Simulation summary

- monoclinic WSi$_{15}$C$_{16}$ [Cm, No. 8]: r2SCAN meta-GGA magnetization M 0.00 μB/atom
- triclinic KCa$_2$Si$_3$O$_9$H [P$\bar{1}$, No. 2]: r2SCAN meta-GGA magnetization M 0.00 μB/atom
- rhombohedral ordered Sn$_{0.5}$Ge$_{0.5}$Se [R3m, No. 160]: r2SCAN+rVV10 magnetization M 0.00 μB/atom
- ErCuAs2 [P4/nmm]: r2SCAN meta-GGA (remark: 4f moments left out) magnetization M 0.00 μB/atom
- olivine CoLiPO$_4$: r2SCAN+U magnetization M 0.00 μB/atom [measured: saturation moment per atom = 0.5143 μB (olivine, orthorhombic, along b, pulsed-field magnetization)]
- tetragonal TaTiGe [P4/nmm, No. 129]: r2SCAN meta-GGA magnetization M 0.00 μB/atom
- rhombohedral CoMn$_3$Si$_4$ [R3, No. 146]: r2SCAN meta-GGA magnetization M 0.78 μB/atom
- monoclinic GeW$_2$O$_8$ [P2/c, No. 13]: HSE06 hybrid DFT magnetization M 0.00 μB/atom
- tetragonal Al$_2$NiMn [P4/mmm, No. 123]: r2SCAN meta-GGA magnetization M 0.71 μB/atom [measured: Ni0.5Mn0.5Al (alloy, Pm-3m): saturation moment per atom = 0.385 μB (4 K, vibrating sample magnetometry)]
- Ba2Co3O8 [R-3m]: r2SCAN meta-GGA magnetization M 0.00 μB/atom
- monoclinic GaZnLuO$_4$ [C2/m, No. 12]: r2SCAN meta-GGA magnetization M 0.00 μB/atom
- orthorhombic La$_3$AsO$_6$ [Cmc2$_1$, No. 36]: r2SCAN meta-GGA magnetization M 0.00 μB/atom
- tetragonal La$_2$SrSe$_4$ [I$\bar{4}$2d, No. 122]: r2SCAN meta-GGA magnetization M 0.00 μB/atom
- orthorhombic Ga$_2$Ca$_2$GeO$_7$ [Cmm2, No. 35]: r2SCAN meta-GGA magnetization M 0.00 μB/atom
- rhombohedral Ag$_2$Te$_2$Se [R$\bar{3}$m, No. 166]: r2SCAN+rVV10 magnetization M 0.00 μB/atom
- BaHgPb [C2/m]: r2SCAN+rVV10 magnetization M 0.00 μB/atom
- orthorhombic HgNiHo [Cmcm, No. 63]: r2SCAN meta-GGA (remark: 4f moments left out) magnetization M 0.00 μB/atom
- Nd3WO6(BO3) [P63]: r2SCAN meta-GGA (remark: 4f moments left out) magnetization M 0.00 μB/atom
- hexagonal Sc$_3$GeN$_2$ [P6$_3$/mmc, No. 194]: r2SCAN meta-GGA magnetization M 0.00 μB/atom
- Fe3Ni4 [I4/mmm]: r2SCAN meta-GGA magnetization M 1.63 μB/atom
- Ba3ScSb3 [P21/c]: r2SCAN+rVV10 magnetization M 0.00 μB/atom
- tetragonal AgMn$_4$Ti$_5$ [P4/mmm, No. 123]: r2SCAN meta-GGA (remark: the magnetic order is undecided) magnetization M 0.21 μB/atom
- LiCa4Ag3 [Pmm2]: r2SCAN+rVV10 magnetization M 0.00 μB/atom
- monoclinic PbB$_2$Se$_4$ [P2$_1$/c, No. 14]: r2SCAN meta-GGA magnetization M 0.00 μB/atom
- trigonal Sc$_3$Sb$_2$S [P$\bar{3}$m1, No. 164]: r2SCAN+rVV10 magnetization M 0.00 μB/atom
- PbSi3 [P-4m2]: r2SCAN+rVV10 magnetization M 0.00 μB/atom
- Ho3Te2Se2 [C2/m]: r2SCAN+rVV10 (remark: 4f moments left out) magnetization M 0.00 μB/atom
- triclinic Hf$_7$BaAsO$_{16}$ [P1, No. 1]: r2SCAN meta-GGA (remark: the magnetic order is undecided) magnetization M 0.04 μB/atom
- rhombohedral Ga$_{10}$ZnO$_{16}$ [R3m, No. 160]: r2SCAN meta-GGA magnetization M 0.00 μB/atom
- monoclinic NbTmO$_4$ [C2/c, No. 15]: r2SCAN meta-GGA (remark: 4f moments left out) magnetization M 0.00 μB/atom
- GeNb2Te4 [P21/c]: r2SCAN+rVV10 magnetization M 0.00 μB/atom
- tetragonal TaScGe [I4/mmm, No. 139]: r2SCAN+rVV10 (remark: the magnetic order is undecided) magnetization M 0.00 μB/atom